How well do first-principles methods describe C4H11BBrF4N (P21/m)?

Volume. Calculations give 8.97 Å³/atom with r2SCAN+rVV10. In the lab it is 9.54 Å³/atom (115 K, diffraction).